MS2 gives Cu1 F1 Se1 Sr1 [No. 129] (+1.5% biaxial strain in the (001) plane) a calculated minimum direct band gap of 1.488 eV. Experiment gives Cu1 F1 Se1 Sr1 (P4/nmm) a band gap of 2.8 eV (film, UV-vis-NIR optical transmission).

r²SCAN0 predicts that Br4 Cl2 Na2 Se1 [No. 87] has a calculated minimum direct band gap of 4.017 eV.

mBEEF gives dimorphite (As4S3) [Pnma] (+1% biaxial strain in the (001) plane) a calculated minimum direct band gap of 2.578 eV.

HSE06 predicts that Ge4 S7 Sb2 [No. 166] (-2% uniaxial strain along [1-100]) has a calculated minimum direct band gap of 0.524 eV.

mBJ predicts that Cl6 Cs1 In1 Pb1 [No. 149] (+1.5% biaxial strain in the (0001) plane) has a calculated minimum direct band gap of 4.961 eV.

HSE06 predicts that Al1 Ga6 P1 Sb6 [No. 44] has a calculated minimum direct band gap of 0.943 eV.

HSE06 gives 2H-SrNiO$_3$ (+1.6% biaxial strain in the (11-20) plane) a calculated minimum direct band gap of 3.289 eV, an E$_{strained}$ − E$_{unstrained}$ of 4.639 meV per atom and an average of the two in-plane principal stresses (tension taken as positive) of 3.821 GPa.

r²SCAN+D3(BJ) predicts that Hf4 S2 Se10 Ti1 Zr1 [No. 1] (+1% biaxial strain in the (001) plane) has a calculated minimum direct band gap of 0.600 eV.

HSE06 predicts that Ga2 In5 N8 Sc1 [No. 156] has a calculated minimum direct band gap of 1.325 eV.

HSE06 predicts that AgAlGeO4 [I-4] has a calculated minimum direct band gap of 2.494 eV.

HSE06 predicts that Au1 La1 S2 [No. 7] (remark: doubtful) has a calculated minimum direct band gap of 2.861 eV.

HSE06 predicts that K1 Li2 Na1 Rb4 Te4 [No. 121] has a calculated minimum direct band gap of 2.866 eV.

DSH gives trirutile-type MgTa$_2$O$_6$ a calculated minimum direct band gap of 5.377 eV. In the lab, it shows a band gap of 4.28 eV (absorption edge in optical transmission).

revM11 predicts that Be1 Hg1 Pb1 Se4 [No. 82] has a calculated minimum direct band gap of 4.814 eV.

HISS+SOC gives C$_7$H$_5$As [No. 7] a calculated minimum direct band gap of 3.733 eV.

LDA gives Al1 In2 N3 [No. 156] (+1.5% uniaxial strain along [0001]) a calculated minimum direct band gap of 0.233 eV.

PBEsol gives ordered GeTe$_{0.5}$S$_{1.5}$ [No. 5] (+1% uniaxial strain along [010], other dimensions held) a calculated minimum direct band gap of 1.540 eV.

HSE06 predicts that hexagonal CdS has a calculated minimum direct band gap of 2.197 eV and a directionally averaged hole effective mass (harmonic mean) of 0.406 m0. When it is measured, the band gap is 2.4 eV (bulk) and the hole mass is 0.8 m_e (300 K).

r2SCAN predicts that Pb4Cd2Te5Se [C2/m] (-2% biaxial strain in the (001) plane) (remark: doubtful) has a calculated minimum direct band gap of 0.562 eV.

HSE06+D3 predicts that C10H8N6 [P21/c] (+2.25% shear strain between [100] and [010]) has a calculated minimum direct band gap of 4.309 eV, an E$_{strained}$ − E$_{unstrained}$ of 0.104 meV per atom and a shear component of the stress tensor of 0.145 GPa.

mTASK gives K4Cu2AsSb [Amm2] (-3% uniaxial strain along [100]) a calculated minimum direct band gap of 2.171 eV.

HSE06+D3 predicts that C$_8$H$_{16}$N$_2$O$_8$S$_2$ [No. 2] (-0.5% uniaxial strain along [001]) has a calculated minimum direct band gap of 4.804 eV.

LDA gives Ba1 Pb2 Te3 [No. 164] a calculated minimum direct band gap of 1.175 eV.

PBEsol0 predicts that Hf1 La1 O6 Sb1 [No. 149] (+0.5% biaxial strain in the (11-20) plane) has a calculated minimum direct band gap of 5.854 eV and a median optical transition energy E$_{med}$ of 11.41 eV.

evGW0@r²SCAN predicts that O1 S1 Sr1 [No. 44] (on the lattice of CaSO) has a calculated minimum direct band gap of 3.803 eV.

DD-RSH-CAM gives Au1 F6 Rb1 [No. 148] (+1% biaxial strain in the (0001) plane) a calculated minimum direct band gap of 8.654 eV.

DSH predicts that Cs1 F6 Li1 Zr1 [No. 149] has a calculated minimum direct band gap of 13.07 eV.

B3LYP predicts that SnAu2Br8 [P-1] has a calculated minimum direct band gap of 1.210 eV.

HSE12s gives Sr2Al2Te5 [P-3m1] a calculated minimum direct band gap of 0.868 eV.

r2SCAN predicts that Mg2 Pb3 S3 Se2 [No. 44] has a calculated minimum direct band gap of 1.050 eV.

HSE06+D3 gives Br1 H3 Li1 N1 [No. 4] (on the lattice of LiH3NI) a calculated minimum direct band gap of 5.362 eV and a directionally averaged hole effective mass (harmonic mean) of 2.331 m0.

HSE06+D3(BJ) predicts that ordered GaSe$_{0.5}$S$_{0.5}$ [No. 11] has a calculated minimum direct band gap of 2.164 eV and a directionally averaged hole effective mass (harmonic mean) of 0.405 m0.